Simulation summary

Within PBEsol+D3(BJ), AuCuGa2O4 (space group No. 187) (external pressure of 4 GPa) (remark: without LO-TO splitting) is found to have a highest zone-center phonon frequency of 774 cm-1.
chalcopyrite ZnGeAs2 (space group I-42d) (-3% uniaxial strain along [100]) was studied in HSE (remark: without LO-TO splitting), where its highest zone-center phonon frequency equals 281 cm-1. Measurements on unstrained ZnGeAs2 (I-42d) find a highest zone-centre phonon of 276 cm⁻¹ (room-temperature micro-Raman).
AlO4P (space group No. 4) was studied in HISS (remark: without LO-TO splitting), where its highest zone-center phonon frequency equals 1310 cm-1.
Within r²SCAN, GaIn2N4Y (space group No. 156) (remark: without LO-TO splitting) is found to have a highest zone-center phonon frequency of 662 cm-1.
GaAl5N4P2 (space group P3m1) (at 1.5 GPa) was studied in r²SCAN (remark: without LO-TO splitting), where its highest zone-center phonon frequency equals 760 cm-1.
SnZrSiGeO7 (space group P1) was studied in HSE03 (remark: without LO-TO splitting), where its highest zone-center phonon frequency equals 962 cm-1.
BCu2Se4Tl (space group No. 82) was studied in SG4 (remark: without LO-TO splitting), where its highest zone-center phonon frequency equals 529 cm-1.
BeCd4S5 (space group I-4) (at 2 GPa) was studied in r²SCAN (remark: without LO-TO splitting), where its highest zone-center phonon frequency equals 507 cm-1.
CdO6SnTe (space group No. 149) was studied in GGA-PBEsol (remark: without LO-TO splitting), where its highest zone-center phonon frequency equals 655 cm-1.
Within rVV10, ZrNb2ReS8 (space group P3m1) (remark: without LO-TO splitting) is found to have a highest zone-center phonon frequency of 380 cm-1.
Cd2HgZnSe4 (space group Cm) was studied in r²SCAN (remark: without LO-TO splitting), where its highest zone-center phonon frequency equals 205 cm-1.
Within optB86b-vdW, Cl (space group No. 64) (remark: without LO-TO splitting) is found to have a highest zone-center phonon frequency of 456 cm-1. In the lab, Cl (Cmce) shows a highest zone-centre phonon of 539 cm⁻¹ (Raman spectroscopy).
Within r²SCAN, ordered Hf0.5Ti0.5SiS4 (space group No. 119) (uniaxial strain ∥ [100]: -0.75%) (remark: without LO-TO splitting) is found to have a highest zone-center phonon frequency of 605 cm-1.
Ag3Cu2In (space group No. 187) was studied in GGA-PBEsol (remark: without LO-TO splitting), where its highest zone-center phonon frequency equals 212 cm-1.
Within LC-ωPBE, ordered Rb0.5K1.5NaSb (space group No. 156) (remark: without LO-TO splitting) is found to have a highest zone-center phonon frequency of 157 cm-1.
ordered Mg0.25Zn0.75Se0.5Te0.5 (space group No. 156) ((0001)-plane biaxial strain: -3.6%, cell clamped out of plane) was studied in SevenNet-0 (machine-learned potential) (remark: without LO-TO splitting), where its highest zone-center phonon frequency equals 307 cm-1.
Within HSE, KO6SrTi2 (space group No. 123) (remark: without LO-TO splitting) is found to have a highest zone-center phonon frequency of 739 cm-1.
CdK2S4Sn (space group No. 121) was studied in GGA-PBEsol (remark: without LO-TO splitting), where its highest zone-center phonon frequency equals 346 cm-1.
Within r²SCAN, As2BIn2N (space group No. 156) (remark: without LO-TO splitting) is found to have a highest zone-center phonon frequency of 972 cm-1.
Within rVV10, Al2NiPt (space group No. 123) (uniaxial strain ∥ [001]: +0.8%) (remark: without LO-TO splitting) is found to have a highest zone-center phonon frequency of 323 cm-1.
La2B2O4SeS (space group Cm) was studied in GGA-PBEsol (remark: without LO-TO splitting), where its highest zone-center phonon frequency equals 1456 cm-1.
Within GGA-PBEsol, WC-type TeZr ((10-10)-plane biaxial strain: +2.4%, cell clamped out of plane) (remark: without LO-TO splitting) is found to have a highest zone-center phonon frequency of 192 cm-1.
Within r²SCAN, As3Be4Cs (space group No. 123) (remark: without LO-TO splitting) is found to have a highest zone-center phonon frequency of 555 cm-1.
Within Stillinger-Weber (force field), Hg2SSe2Zn (space group No. 44) (remark: without LO-TO splitting) is found to have a highest zone-center phonon frequency of 419 cm-1.
Within r²SCAN, ordered Sr2AsCl0.5Br0.5 (space group No. 10) (biaxially strained by -1% in the (100) plane) (remark: without LO-TO splitting) is found to have a highest zone-center phonon frequency of 181 cm-1.
As2Cu2Ti (space group No. 164) (lattice fixed to that of Cu2HfAs2) was studied in SG4 (remark: without LO-TO splitting), where its highest zone-center phonon frequency equals 214 cm-1.
Within HSE, epsilon-Ag3Sn (uniaxial strain ∥ [010]: -0.75%) (remark: without LO-TO splitting) is found to have a highest zone-center phonon frequency of 156 cm-1.
B20 GeRu (space group No. 198) (uniaxial strain ∥ [111]: +1%) was studied in GGA-PBEsol (remark: without LO-TO splitting), where its highest zone-center phonon frequency equals 300 cm-1.
ordered Sn0.5Ge0.5Se2 (space group No. 5) (uniaxial strain ∥ [100]: -1%) was studied in HSE (remark: without LO-TO splitting), where its highest zone-center phonon frequency equals 290 cm-1.
Within PET-OMat-S+D3(BJ) (machine-learned potential), HfS3 (space group No. 11) (remark: without LO-TO splitting) is found to have a highest zone-center phonon frequency of 520 cm-1. Measurements on it find a highest zone-centre phonon of 524 cm⁻¹ (298 K, Ag mode, Raman).
Within PET-OMat-S (machine-learned potential), HfSiTi (space group No. 69) (remark: without LO-TO splitting) is found to have a highest zone-center phonon frequency of 374 cm-1.
AgTl2TaO4 (space group Cm) (on the lattice of KTl2TaO4) was studied in SevenNet-l3i5 (machine-learned potential) (remark: without LO-TO splitting), where its highest zone-center phonon frequency equals 764 cm-1.